Q: What does AM05 give for monoclinic K2PNO6 (space group Pm, #6)?
A: The computed minimum direct band gap is 2.994 eV.

Task: estimate the SevenNet-l3i5 (machine-learned potential) result for a two-dimensional structure of NbBiSe4 (-0.75% in-plane uniaxial strain perpendicular to the shortest lattice vector).
Answer: E_strained − E_unstrained 0.286 meV/atom and uniaxial membrane stress (negative in compression) -0.269 N/m

Task: estimate the GGA-PBE result for FePtNi4 (space group P3m1) (+1% biaxial strain in the (0001) plane, other dimensions held).
Answer: mean density of states in a window of roughly ±0.2 eV centred on EF 1.426 states/eV per atom, spin polarization around the Fermi energy -74.10 % and max. atomic spin moment ms 2.607 μ_B

Q: What does GGA-PBEsol give for hexagonal WNbTa2C4 (space group P-6m2, #187)?
A: The V/N is 11.1 Å³ per atom.

Q: What does MACE-MPA-0+D3(BJ) (machine-learned potential) give for rutile SnO2 (under an applied pressure of 4 GPa)?
A: The lowest q = 0 optical phonon frequency ν_opt (minus sign if imaginary) is 78.42 1/cm.

Q: What does GGA-PBE give for Ti3Mo3Al2C4 (space group P3m1)?
A: The V/N is 12.5 Å³ per atom.

Task: estimate the DFT-LDA result for trigonal ordered Ge0.75Si0.25 (space group P-3m1, #164) (+2% biaxial strain in (11-20), no Poisson relaxation).
Answer: E_strained − E_unstrained 10.08 meV/atom and average in-plane stress (tensile positive) 3.651 GPa

Task: estimate the SevenNet-l3i5 (machine-learned potential) result for VAl (space group P4/mmm) (on the lattice of TiAl).
Answer: lowest q = 0 optical phonon frequency ν_opt (minus sign if imaginary) 209.3 1/cm

Task: estimate the GGA-PBEsol result for hexagonal ZnAu (space group P63/mmc, #194).
Answer: ρ_calc 12.05 g cm⁻³, avg. NN distance rNN 2.642 angstrom, lattice constant a 3.939 angstrom, unit cell dimension c 5.379 angstrom and mean bond length between the Zn site and its 6 nearest neighbours 2.642 angstrom

Task: estimate the GGA-PBEsol result for a sheet of HfSTe.
Answer: lowest q = 0 optical phonon frequency ν_opt (minus sign if imaginary) 92.94 1/cm

Q: What does DFT-LDA give for GeBi2Sb2Te7 (space group P3m1)?
A: The V/N is 30.3 Å³ per atom.

Q: What does GGA-PBEsol give for GeSi3 (space group Pmn21) (-1.5% biaxial strain in the (001) plane)?
A: The lattice constant a is 3.823 angstrom, the unit-cell edge length b is 7.650 angstrom, the unit cell dimension c is 5.542 angstrom, the ρ_calc is 3.215 g cm⁻³, the avg. NN distance rNN is 2.347 angstrom and the minimum first-shell distance around Ge is 2.376 angstrom.

Q: What does SevenNet-0 (machine-learned potential) give for tetragonal PdRuMn6N2 (space group P4/mmm, #123) ((001) in-plane biaxial strain of +0.75%)?
A: The V/N is 11.4 Å³ per atom.

Task: estimate the GGA-PBE result for monoclinic MoTaO4 (space group P21/c, #14).
Answer: magnetic moment per atom 0.49 μ_B/atom

Q: What does CHGNet 0.3.0 (machine-learned potential) give for orthorhombic Bi2NbO6 (space group Pbca, #61)?
A: The V/N is 14.5 Å³ per atom.
In experiments on it, the volume is 13.63 Å³/atom (295 K, diffraction).

Q: What does GGA-PBEsol give for tetragonal TiPbO2S (space group P4mm, #99)?
A: The lowest q = 0 optical phonon frequency ν_opt (minus sign if imaginary) is 107.6 1/cm, the direction-averaged optical dielectric constant is 9.002 and the n∞ (orientational average) is 3.000.